{"compound": "Sn2VO6", "space_group": "P42/mnm", "method": "r2SCAN+U+rVV10", "calculated band gap [eV]": 1.63}
{"compound": "BiSnF5", "space_group": "Pc", "system": "no spin", "method": "r2SCAN+rVV10", "density [g/cm³]": 6.62, "cohesive energy [eV/atom]": 4.03}
{"compound": "CoO", "space_group": "P42/mmc", "method": "HSE06", "mean altermagnetic splitting in HSE06 [eV]": 0.373}
{"compound": "AlZr2Se6", "space_group": "C2/m", "method": "r2SCAN+rVV10", "volume [Å³/atom]": 26.0}
{"compound": "MgSe", "space_group": "P-43m", "method": "r2SCAN+rVV10", "bulk modulus [GPa]": 25, "experiment": "MgSe (Fm-3m): bulk modulus 62.8 GPa (powder, energy-dispersive X-ray diffraction under pressure)"}
{"compound": "NiGaO3", "space_group": "Ibca", "method": "r2SCAN+U", "density [g/cm³]": 6.03}
{"compound": "Mn3AlC", "space_group": "Pm-3m", "method": "r²SCAN", "magnetic moment [μB/atom]": 0.00, "experiment": "net moment 0.72 μB/atom (extrapolated to 0 K, from the saturation magnetisation, on an induction-melted alloy)"}
{"compound": "CoPtGa2O6", "space_group": "I212121", "method": "r2SCAN+U", "calculated band gap [eV]": 1.66}
{"compound": "Ba2HgSn", "space_group": "Fm-3m", "system": "(1 1 1) surface plane", "method": "r2SCAN+rVV10", "ionization potential [eV]": 2.40}
{"compound": "Ho2CrO5", "space_group": "Pnma", "method": "r2SCAN+U", "remark": "4f moments left out", "magnetic moment [μB/atom]": 0.00}
{"compound": "MgSiN2", "space_group": "R-3m", "method": "r²SCAN", "bulk modulus [GPa]": 245, "experiment": "MgSiN2 (Pna21): bulk modulus 184 GPa (powder)"}
{"compound": "Nb3Mn3AlSi2", "space_group": "P-62m", "system": "(20-21) surface", "method": "r²SCAN", "work function [eV]": 4.28}